Computed values

Within r²SCAN+rVV10, NaPbCd2Cl8 (space group P2/m) is found to have a magnetization of 0.031 T and a spin polarization at the Fermi level of 10 %.

Within r²SCAN, tetragonal MnNiAl2 (space group P4/mmm) is found to have a magnetization of 0.65 T and a spin polarization at the Fermi level of 7 %. Experimentally, Ni0.5Mn0.5Al (alloy, Pm-3m) has a saturation moment per atom of 0.385 μB (4 K, vibrating sample magnetometry).

Within r²SCAN, Gd2PuO6 (space group Immm) is found to have a magnetization of 1.61 T.

orthorhombic Co3Pd2Ga8 (space group Cmmm) was studied in r²SCAN, where its magnetization equals 0.005 T and its spin polarization at the Fermi level equals -13 %.